First-principles data

PBE+D3(BJ) run on WReS₄ [Cm, monoclinic] finished: mean atomic volume = 17.1 A^3/atom
GGA-PBE run on SnHf₃O₈ [P3m1, trigonal] finished: calculated maximum gap around the Fermi energy = 4.229 eV, calculated occupied-unoccupied gap = 4.229 eV
rVV10 run on CdI2-type magnesium iodide [P3̄m1, trigonal], sheet, thickness 1 layer finished: cleavage energy = 0.25 J/m^2
GGA-PBEsol run on In₂BiTe₃ [P3̄m1, trigonal] finished: bulk modulus B0 = 43 GPa
GGA-PBE run on Li₂MnFeAs₂O₈ [Pmc2₁, orthorhombic] (remark: not the ground state) finished: crystal density = 4.068 g cm⁻³, length of lattice vector a = 6.164 angstrom, cell length b = 4.951 angstrom, cell length c = 10.77 angstrom, mean Mn–neighbor distance (6 nearest neighbors) = 2.214 angstrom, mean Fe–neighbor distance (6 nearest neighbors) = 2.179 angstrom
GGA-PBE run on WAl₁₂ [Im3̄, cubic] finished: N(E) within ~0.4 eV of EF = 0.315 states/eV per atom
DFT-LDA run on ZrOS (zirconium oxysulfide) [P3m1, trigonal], sheet, number of layers: 3 (remark: doubtful) finished: electron work function = 3.45 eV
r²SCAN run on Mn4SbAs3 [P-6m2] (remark: doubtful: it includes the strain energy of another functional's geometry) finished: ΔE_mix vs. P63/mmc MnSb and P63/mmc MnAs = 26.32 meV/atom
DFT-LDA run on MnSe [Fm-3m], (001) surface, 12.8 Å film finished: electron work function = 4.32 eV
GGA-PBE run on W₂GeSi₃ [Amm2, orthorhombic], (010) slab, 6.9 Å thick film (remark: doubtful) finished: N(E) within ~0.2 eV of EF = 0.649 states/eV per atom
rev-vdW-DF2 run on WMoSe₄ [C2/m, monoclinic], sheet, number of layers: 2 finished: hole effective mass mh* harmonically averaged over directions = 1.455 m_e
r²SCAN run on NbTa₂O₆ [P3̄m1, trigonal], (101̄0) slab, 12.6 Å thick film finished: surface energy γ = 0.47 J/m^2
GGA-PBEsol run on SnGe₂Si₂ [Cm, monoclinic], neutral vacant Si site (next to 3 Ge and 1 Si), 30-atom supercell, referenced to the pure elements finished: energy of formation = 1.89 eV
rev-vdW-DF2 run on CrPCl [P3m1] finished: mean atomic volume = 18.9 A^3/atom
HSE run on TiSnO₄ [Cmmm, orthorhombic] finished: calculated energy gap = 3.33 eV
PBE0 run on Li2CuO2 [Immm], F substituting for O, 10% F finished: calculated occupied-unoccupied gap = 1.612 eV, cell spin magnetic moment = 4 μ_B, maximum spin magnetic moment on a single atom = 0.668 μ_B
GGA-PBE run on sphalerite zinc telluride, (110) slab, 8.7 Å thick film finished: VBM depth below vacuum = 5.23 eV; vs observed: ionisation energy 5.76 eV ((110) face)
GGA-PBE run on ZnGeN2 [P21/c] finished: formation energy = -0.09 eV per atom
GGA-PBEsol run on In₂CS [P3m1, trigonal], (112̄0) slab, 5.7 Å thick film finished: VBM depth below vacuum = 4.76 eV
r²SCAN run on In5GaP3As3 [P31m] finished: electron band mass = 0.05 m_e
GGA-PBE run on CoNi₂S₄ [I4₁/amd, tetragonal], neutral vacant Ni site, 28-atom supercell finished: avg. 1NN radial relaxation around the defect (+ outward, − inward) = -0.015 angstrom, max. displacement of host atoms = 0.097 angstrom
GGA-PBEsol run on NiO₂ (nickel dioxide), neutral vacant O site in a sheet, supercell of 36 atoms at an in-plane biaxial strain of -1.5% (remark: doubtful) finished: E_vac − E_CBM = 7.00 eV
SevenNet-0 (machine-learned potential) run on distorted antiperovskite Ca₃NAs finished: mean atomic volume = 21.8 A^3/atom; vs observed: volume 21.54 Å³/atom (diffraction)
GGA-PBEsol run on L10 CoPt [P4/mmm], (110) surface, 7.5 Å film finished: electron work function = 5.19 eV
PET-OMat-S (machine-learned potential) run on Cd2Zn3S4Te [R3m] finished: lowest ω_opt(Γ) (< 0 if imaginary) = 27.03 cm^-1
GGA-PBEsol run on HfW [Cmmm], (100) surface, 11.7 Å film finished: N(E) within ~0.2 eV of EF = 1.229 states/eV per atom
r²SCAN run on Sc₃Al₂N₅ [C2/m, monoclinic] (remark: doubtful: it includes the strain energy of another functional's geometry) finished: formation energy = -1.79 eV per atom
GGA-PBEsol run on TaW [C2/m], (100) surface, 11.2 Å film finished: surface energy γ = 3.75 J/m^2
GGA-PBEsol run on MnPdGe [P6̄2m, hexagonal], (101̄0) slab, 4.1 Å thick film finished: surface energy γ = 1.55 J/m^2
GGA-PBE run on face-centered cubic magnesium, substitutional Sn atom, 1 out of 27 (remark: doubtful: the k-mesh, or the interpolation on it, may be too coarse) finished: N(E) within ~0.4 eV of EF = 0.372 states/eV per atom
r2SCAN+rVV10 run on NiNbO₄ [P2/c, monoclinic], (001) slab, 9.9 Å thick film finished: VBM depth below vacuum = 7.57 eV
vdW-DF-cx run on In₂NAs [R3m, rhombohedral] finished: N(E) within ~0.4 eV of EF = 0.191 states/eV per atom